Calculated properties

Bi3LaTe6 (C2/m) was studied in hybrid DFT (HSE06), where its ΔHf equals -0.61 eV per atom.
Cr2Rh4Ga7 (R-3m) was studied in DFT (r2SCAN), where its ΔHf equals -0.51 eV per atom.
La3Os (R-3c) was studied in DFT (r2SCAN), where its ΔHf equals -0.14 eV per atom.
Within hybrid DFT (HSE06), Ga2N4SnZn (I-4) is found to have a ΔHf of -0.25 eV per atom.
Within DFT (r2SCAN), Pr23Ru7Tl4 (P63mc) is found to have a ΔHf of -0.28 eV per atom.
Within r2SCAN+U, trirutile NiO6Sb2 is found to have a ΔHf of -1.62 eV per atom.
α-LiAlO2 (R-3m) was studied in DFT (r2SCAN), where its ΔHf equals -2.97 eV per atom. As measured, LiAlO2 (P41212) has a formation enthalpy of -1190 kJ/mol (298 K, Kubaschewski's thermochemical tables).
AlCl9Hg4Tl2 (P1) was studied in HSEsol, where its ΔHf equals -1.00 eV per atom.
Cs2F4O2W (C2/c) was studied in DFT (r2SCAN), where its ΔHf equals -2.90 eV per atom.
BC2Si (P-4m2) was studied in DFT (r2SCAN), where its ΔHf equals 0.23 eV per atom.
Within r2SCAN+U, Al4Cu3O12Sm (Im-3) is found to have a ΔHf of -2.43 eV per atom.
CaF2-type Al2Pt was studied in DFT (r2SCAN), where its ΔHf equals -0.97 eV per atom. Experimentally, it has a formation enthalpy of -252 kJ/mol, or -0.8706 eV/atom (quoted from the de Boer and Pretorius compilations).
O6Ta2Yb (Pnma) was studied in DFT (r2SCAN), where its ΔHf equals -3.29 eV per atom.
Within HSE06+D3, Cs2KBi (P63/mmc) is found to have a ΔHf of -0.48 eV per atom.
Within r2SCAN+D4, Hg3O2 (Cc) is found to have a ΔHf of -0.33 eV per atom.
Within r2SCAN+rVV10, Cl6GeIn2 (Fm-3m) is found to have a ΔHf of -1.06 eV per atom.